First-principles data

According to r2SCAN, copper germanium selenide (P31m) has a free-carrier plasma frequency of 1.83 eV, a root-mean-square Fermi velocity of 2.53 ×10⁵ m/s, a resistivity–mean free path product (ρλ) of 40.0 ×10⁻¹⁶ Ω m², a minimum unscreened plasma frequency of 1.49 eV, an ωp,max of 1.98 eV and a product of resistivity and electron mean free path along the most favourable axis of 34.5 ×10⁻¹⁶ Ω m².

At the r2SCAN level, Fe5 Rh1 (P4/mmm) shows a free-carrier plasma frequency of 5.50 eV, a root-mean-square Fermi velocity of 5.54 ×10⁵ m/s, a resistivity–mean free path product (ρλ) of 11.2 ×10⁻¹⁶ Ω m², a minimum unscreened plasma frequency of 5.33 eV, an ωp,max of 5.58 eV and a product of resistivity and electron mean free path along the most favourable axis of 10.2 ×10⁻¹⁶ Ω m².

According to r2SCAN, Ca2 In1 Mg1 (Fm-3m) has a free-carrier plasma frequency of 4.66 eV, a root-mean-square Fermi velocity of 7.41 ×10⁵ m/s and a resistivity–mean free path product (ρλ) of 16.9 ×10⁻¹⁶ Ω m².

According to r2SCAN, Pt1 Ru1 Y4 (C2/c) has a free-carrier plasma frequency of 2.06 eV, a root-mean-square Fermi velocity of 2.09 ×10⁵ m/s, a resistivity–mean free path product (ρλ) of 27.0 ×10⁻¹⁶ Ω m², a minimum unscreened plasma frequency of 1.59 eV, an ωp,max of 2.53 eV and a product of resistivity and electron mean free path along the most favourable axis of 18.9 ×10⁻¹⁶ Ω m².

According to r2SCAN, Au6 In1 Sc1 (C2/m) has a free-carrier plasma frequency of 4.80 eV, a root-mean-square Fermi velocity of 7.08 ×10⁵ m/s, a resistivity–mean free path product (ρλ) of 16.1 ×10⁻¹⁶ Ω m², a minimum unscreened plasma frequency of 4.14 eV, an ωp,max of 5.13 eV and a product of resistivity and electron mean free path along the most favourable axis of 14.2 ×10⁻¹⁶ Ω m².

According to r2SCAN+rVV10, La6 S3 Sb2 Si1 (C2/m) has a free-carrier plasma frequency of 3.21 eV, a root-mean-square Fermi velocity of 5.70 ×10⁵ m/s, a resistivity–mean free path product (ρλ) of 28.1 ×10⁻¹⁶ Ω m², a minimum unscreened plasma frequency of 3.09 eV, an ωp,max of 3.30 eV and a product of resistivity and electron mean free path along the most favourable axis of 26.8 ×10⁻¹⁶ Ω m².

According to r2SCAN, La2 Pd3 Sn4 Zn1 (P-4m2) has a free-carrier plasma frequency of 4.50 eV, a root-mean-square Fermi velocity of 6.57 ×10⁵ m/s, a resistivity–mean free path product (ρλ) of 16.9 ×10⁻¹⁶ Ω m², a minimum unscreened plasma frequency of 3.35 eV, an ωp,max of 4.98 eV and a product of resistivity and electron mean free path along the most favourable axis of 13.8 ×10⁻¹⁶ Ω m².

At the r2SCAN level, Y4GaSeS2 (P2/m) shows a free-carrier plasma frequency of 3.60 eV, a root-mean-square Fermi velocity of 5.51 ×10⁵ m/s, a resistivity–mean free path product (ρλ) of 22.5 ×10⁻¹⁶ Ω m², a minimum unscreened plasma frequency of 3.27 eV, an ωp,max of 3.99 eV and a product of resistivity and electron mean free path along the most favourable axis of 20.8 ×10⁻¹⁶ Ω m².

At the r2SCAN level, LaRh2GaP (P4/nmm) shows a free-carrier plasma frequency of 4.08 eV, a root-mean-square Fermi velocity of 4.18 ×10⁵ m/s, a resistivity–mean free path product (ρλ) of 13.3 ×10⁻¹⁶ Ω m², a minimum unscreened plasma frequency of 3.73 eV, an ωp,max of 4.24 eV and a product of resistivity and electron mean free path along the most favourable axis of 12.0 ×10⁻¹⁶ Ω m².

At the r2SCAN level, Mg2 Rh1 Sc1 (Cmcm) shows a free-carrier plasma frequency of 4.12 eV, a root-mean-square Fermi velocity of 4.79 ×10⁵ m/s, a resistivity–mean free path product (ρλ) of 14.7 ×10⁻¹⁶ Ω m², a minimum unscreened plasma frequency of 3.86 eV, an ωp,max of 4.26 eV and a product of resistivity and electron mean free path along the most favourable axis of 13.6 ×10⁻¹⁶ Ω m².

According to r2SCAN, B1 Ru1 Y1 (P-6m2) has a free-carrier plasma frequency of 3.80 eV, a root-mean-square Fermi velocity of 4.73 ×10⁵ m/s, a resistivity–mean free path product (ρλ) of 17.9 ×10⁻¹⁶ Ω m², a minimum unscreened plasma frequency of 3.38 eV, an ωp,max of 4.00 eV and a product of resistivity and electron mean free path along the most favourable axis of 16.6 ×10⁻¹⁶ Ω m².

According to r2SCAN, Sr2Pt4CuAl3 (P-4m2) has a free-carrier plasma frequency of 4.59 eV, a root-mean-square Fermi velocity of 6.29 ×10⁵ m/s, a resistivity–mean free path product (ρλ) of 15.1 ×10⁻¹⁶ Ω m², a minimum unscreened plasma frequency of 3.24 eV, an ωp,max of 5.14 eV and a product of resistivity and electron mean free path along the most favourable axis of 12.1 ×10⁻¹⁶ Ω m².

Experimentally, PdTe2 (P-3m1) has a plasma energy of 4.5 eV (in the basal plane, 10 K, infrared reflectivity). According to r2SCAN+rVV10, PdTe2 (Cmce) has a free-carrier plasma frequency of 4.22 eV, a root-mean-square Fermi velocity of 6.24 ×10⁵ m/s, a resistivity–mean free path product (ρλ) of 18.4 ×10⁻¹⁶ Ω m², a minimum unscreened plasma frequency of 3.31 eV, an ωp,max of 4.83 eV and a product of resistivity and electron mean free path along the most favourable axis of 14.7 ×10⁻¹⁶ Ω m².

At the r2SCAN level, Al1 Co2 Ni1 (I-4m2) shows a free-carrier plasma frequency of 6.73 eV, a root-mean-square Fermi velocity of 5.16 ×10⁵ m/s, a resistivity–mean free path product (ρλ) of 8.11 ×10⁻¹⁶ Ω m², a minimum unscreened plasma frequency of 6.67 eV, an ωp,max of 6.76 eV and a product of resistivity and electron mean free path along the most favourable axis of 7.62 ×10⁻¹⁶ Ω m².

At the r2SCAN level, U3Si2C2 (I4/mmm) shows a free-carrier plasma frequency of 2.37 eV, a root-mean-square Fermi velocity of 2.67 ×10⁵ m/s, a resistivity–mean free path product (ρλ) of 27.3 ×10⁻¹⁶ Ω m², a minimum unscreened plasma frequency of 1.30 eV, an ωp,max of 2.75 eV and a product of resistivity and electron mean free path along the most favourable axis of 21.6 ×10⁻¹⁶ Ω m².

At the r2SCAN level, Au3 Cu3 Zn2 (Immm) shows a free-carrier plasma frequency of 6.95 eV, a root-mean-square Fermi velocity of 10.7 ×10⁵ m/s, a resistivity–mean free path product (ρλ) of 11.4 ×10⁻¹⁶ Ω m², a minimum unscreened plasma frequency of 6.15 eV, an ωp,max of 7.40 eV and a product of resistivity and electron mean free path along the most favourable axis of 10.1 ×10⁻¹⁶ Ω m².

At the r2SCAN level, Sc2MnZnC (P4/mmm) shows a free-carrier plasma frequency of 3.45 eV, a root-mean-square Fermi velocity of 3.74 ×10⁵ m/s, a resistivity–mean free path product (ρλ) of 17.3 ×10⁻¹⁶ Ω m², a minimum unscreened plasma frequency of 3.33 eV, an ωp,max of 3.69 eV and a product of resistivity and electron mean free path along the most favourable axis of 13.9 ×10⁻¹⁶ Ω m².

At the r2SCAN level, Tc1 Zr2 (Cmcm) shows a free-carrier plasma frequency of 4.72 eV, a root-mean-square Fermi velocity of 5.03 ×10⁵ m/s, a resistivity–mean free path product (ρλ) of 11.9 ×10⁻¹⁶ Ω m², a minimum unscreened plasma frequency of 3.51 eV, an ωp,max of 5.22 eV and a product of resistivity and electron mean free path along the most favourable axis of 9.60 ×10⁻¹⁶ Ω m².

At the r2SCAN level, NbPtCuZn (F-43m) shows a free-carrier plasma frequency of 1.42 eV, a root-mean-square Fermi velocity of 2.28 ×10⁵ m/s and a resistivity–mean free path product (ρλ) of 63.5 ×10⁻¹⁶ Ω m².

At the r2SCAN level, Mo1 Ti6 V2 (P-1) shows a free-carrier plasma frequency of 2.25 eV, a root-mean-square Fermi velocity of 1.71 ×10⁵ m/s, a resistivity–mean free path product (ρλ) of 18.2 ×10⁻¹⁶ Ω m², a minimum unscreened plasma frequency of 1.78 eV, an ωp,max of 2.76 eV and a product of resistivity and electron mean free path along the most favourable axis of 12.9 ×10⁻¹⁶ Ω m².

According to r2SCAN+rVV10, Ba2 Bi2 In2 Sb1 (C2/m) has a free-carrier plasma frequency of 4.16 eV, a root-mean-square Fermi velocity of 8.87 ×10⁵ m/s, a resistivity–mean free path product (ρλ) of 27.0 ×10⁻¹⁶ Ω m², a minimum unscreened plasma frequency of 1.07 eV, an ωp,max of 5.11 eV and a product of resistivity and electron mean free path along the most favourable axis of 18.0 ×10⁻¹⁶ Ω m².

According to r2SCAN, Sc2 Se1 Si1 (R-3m) has a free-carrier plasma frequency of 2.68 eV, a root-mean-square Fermi velocity of 5.82 ×10⁵ m/s, a resistivity–mean free path product (ρλ) of 40.9 ×10⁻¹⁶ Ω m², a minimum unscreened plasma frequency of 2.35 eV, an ωp,max of 2.82 eV and a product of resistivity and electron mean free path along the most favourable axis of 37.3 ×10⁻¹⁶ Ω m².

According to r2SCAN, Mn2 Rh3 Sn1 (Cmmm) has a free-carrier plasma frequency of 3.78 eV, a root-mean-square Fermi velocity of 6.16 ×10⁵ m/s, a resistivity–mean free path product (ρλ) of 22.4 ×10⁻¹⁶ Ω m², a minimum unscreened plasma frequency of 3.24 eV, an ωp,max of 4.11 eV and a product of resistivity and electron mean free path along the most favourable axis of 19.1 ×10⁻¹⁶ Ω m².

At the r2SCAN+U level, Am3 O12 Ti4 Y1 (P1) shows a free-carrier plasma frequency of 0.19 eV, a root-mean-square Fermi velocity of 0.74 ×10⁵ m/s, a minimum unscreened plasma frequency of 0.15 eV, an ωp,max of 0.24 eV, a product of resistivity and electron mean free path along the most favourable axis of 778 ×10⁻¹⁶ Ω m² and a current spin polarization of 83 %.